Computed values

HfGe (space group Cmcm)
functional: HSE
theoretical energy gap: 0.00 eV
measured: HfGe (Pnma): band gap = 0 eV (metallic, no gap)

ordered Sc0.625Ga0.375N (space group Immm), at the lattice parameters of Sc5Al3N8
functional: DD-r2SCANH
theoretical energy gap: 1.77 eV

InScYN3 (space group Imm2), ε_biax = -1.5% in the (001) plane
functional: HSE
theoretical energy gap: 2.19 eV

Y3PSe2 (space group P-3m1), on the lattice of Y3PS2
functional: vdW-DF3-opt2
theoretical energy gap: 0.00 eV

BeCsBr3 (space group Cmc21)
functional: LDA
remark: doubtful: it relaxed to a cell whose proportions differ from the given one's by over 8%
theoretical energy gap: 4.68 eV

BiTlTe2 (space group R3m)
functional: vdW-DF3-opt2
theoretical energy gap: 0.56 eV

ZrHf3N4 (space group I4/mmm), on the lattice of ZrTi3N4
functional: GGA-PBEsol
theoretical energy gap: 0.00 eV

NiTiSi4 (space group P4/mmm), ε_biax = +1.6% in the (100) plane
functional: HSE
theoretical energy gap: 0.00 eV

SnSi2CGe2 (space group I-4m2)
functional: MS-B86bl
theoretical energy gap: 0.00 eV

Rh3As2 (space group P-4m2)
functional: WC
theoretical energy gap: 0.00 eV

Al3W (space group Pm-3m), at the lattice parameters of TiAl3
functional: LDA
theoretical energy gap: 0.00 eV

GeSi5C6 (space group C222)
functional: LDA
theoretical energy gap: 1.40 eV

Ga2Ru3Sr (space group P6/mmm)
functional: PBEsol+DMFT
theoretical energy gap: 0.00 eV

AgPd3Ca2 (space group R-3m)
functional: r2SCAN+SOC
theoretical energy gap: 0.00 eV

TiGeSi2O8 (space group Immm), ε_biax = +1.6% in the (001) plane
functional: MVS
theoretical energy gap: 2.19 eV

InHf3N (space group Cmcm)
functional: HSE12
theoretical energy gap: 0.00 eV

GaSnCsF6 (space group P1), under uniaxial strain of -2.4% in the [001] direction
functional: r²SCAN
remark: doubtful
theoretical energy gap: 4.86 eV

ordered Cd0.5Hg0.5S0.5Te0.5 (space group Pmm2), ε_biax = +0.8% in the (001) plane
functional: HSE
theoretical energy gap: 0.33 eV

SnHgAg2S4 (space group I-42m), under uniaxial strain of -1% in the [001] direction
functional: HISS
theoretical energy gap: 1.53 eV
measured: unstrained SnHgAg2S4 (orthorhombic): band gap = 1.45 eV (77 K)

Al3GaN3P (space group Cm), ε_biax = +3% in the (010) plane
functional: GGA-PBEsol
theoretical energy gap: 0.00 eV

LaInSi2 (space group P-3m1), -4.5% biaxial strain in the (11-20) plane
functional: HSE
theoretical energy gap: 0.00 eV

CuAu-ordered Ga2AsSb (space group P-4m2)
functional: PBEsol+D3
theoretical energy gap: 0.00 eV
measured: GaAs0.5Sb0.5 (alloy, F-43m): band gap = 0.81 eV

K3F2Cl (space group Immm)
functional: r²SCAN
theoretical energy gap: 5.83 eV

MnPtNi2 (space group I-4m2)
functional: HSE
theoretical energy gap: 0.00 eV